- rhombohedral MgCd4S3Te2 (R3m, #160), +3% uniaxial deformation along [0001]: HSE06 calculated minimum direct energy gap 0.842 eV, strain energy E_s 4.952 meV per atom, σ_uniaxial (tensile > 0) 1.967 GPa
- monoclinic strontium metatantalate (C2/m, #12), +1% (100) biaxial strain: PBE0 calculated minimum direct energy gap 6.457 eV; vs observed: unstrained SrTa2O6 (orthorhombic, Pnma): band gap 4.4 eV
- monoclinic Ca2LaLuCu2Se6 (Pm, #6): HSE06 calculated minimum direct energy gap 1.427 eV
- monoclinic Ba2AlSnP (P21/m, #11): PBEsol (remark: doubtful: the gap is so narrow that the bands may be crossed or inverted) calculated minimum direct energy gap 0.199 eV
- rhombohedral HgBe4SSe4 (R3m, #160): HSE06 calculated minimum direct energy gap 1.570 eV
- MgCdSSe (R3m), +1.5% uniaxial strain along [0001], other dimensions held: HSE06 calculated minimum direct energy gap 2.118 eV, strain energy E_s 1.611 meV per atom, σ_uniaxial (tensile > 0) 1.328 GPa
- monoclinic Cu2SiS3, under +5.4% shear between [100] and [010]: OFR2 calculated minimum direct energy gap 1.267 eV; vs observed: unstrained Cu2SiS3 (Cc): band gap 2.56 eV (powder)
- Ca5B3O9F (Cm), +4.5% shear strain between [100] and [010]: HSEsol calculated minimum direct energy gap 5.862 eV, median optical transition energy 12.20 eV
- trigonal Cs3RbK2Sb2 (P3m1, #156): PBEsol+D3(BJ) calculated minimum direct energy gap 0.345 eV
- orthorhombic Cd2Pb2SeTe3 (Fmm2, #42): HSE06 calculated minimum direct energy gap 1.305 eV
- YCuSTe (R-3m): HSE06 calculated minimum direct energy gap 2.177 eV
- trigonal BaSbAsO6 (P-31m, #162): GW (G₀W₀@r2SCAN) calculated minimum direct energy gap 5.526 eV
- monoclinic Ca2MgMoO6 (C2/m, #12): PBE0 calculated minimum direct energy gap 4.482 eV, median optical transition energy 9.805 eV
- orthorhombic AlBiSe (Pnma, #62), lattice parameters set to AlBiTe values: evGW0@PBEsol calculated minimum direct energy gap 1.790 eV, median optical transition energy 4.363 eV
- Ba2Lu2S5 (Ima2): B3LYP calculated minimum direct energy gap 3.348 eV
- tetragonal RbCl2 (I4/mmm, #139), +3% (110) biaxial strain: HISS calculated minimum direct energy gap 5.232 eV, strain energy E_s 4.175 meV per atom, average in-plane stress (tensile positive) 0.535 GPa